crystal; method; computed band-gap energy [eV]; observed
mixed-valence perovskite CsAuI3; hybrid DFT (HSE06); 0.8; band gap 1.06 eV (powder, optical absorption edge)